Calculated properties

orthorhombic B$_{2}$O$_{3}$ (Pbcn)
functional: r²SCAN
calculated band gap: 9.32 eV
expt.: B2O3 (amorphous): optical gap 7.2 eV

monoclinic YSbO$_{3}$ (P2$_{1}$/c)
functional: DD-RSH-CAM with spin-orbit coupling
calculated band gap: 4.48 eV

delafossite CuGaO$_{2}$ (R$\bar{3}$m)
functional: HSE
calculated band gap: 2.43 eV
expt.: band gap 2.55 eV (powder, optical absorption)

rhombohedral Li$_{4}$MgZr$_{3}$N$_{6}$ (R$\bar{3}$m)
functional: HSE
calculated band gap: 2.47 eV

eulytite (Bi$_{4}$Si$_{3}$O$_{12}$)
functional: HSE
calculated band gap: 5.35 eV
expt.: optical gap 4.35 eV (single crystal, transmission cut-off wavelength)

tetragonal Mg$_{2}$NiO$_{3}$ (P4/mmm)
functional: HSE
calculated band gap: 4.99 eV

orthorhombic TaAsO$_{4}$ (Pna2$_{1}$)
functional: HSE
calculated band gap: 4.49 eV

triclinic PbGa$_{8}$Ti$_{7}$O$_{28}$ (P1)
functional: DD-r2SCANH with spin-orbit coupling
calculated band gap: 5.26 eV